DFT results

formula	symmetry	expt.	theory	lattice parameter a [Å]	b-axis lattice constant [Å]	c lattice constant [Å]	lattice angle β [degrees]
NaSb	P2_1/c, #14	a = 6.8, b = 6.34, c = 12.48 Å (experimental cell quoted from Crystal Structures 1, on the paper's own axes)	revPBE+D3	6.465	6.256	11.949	115.30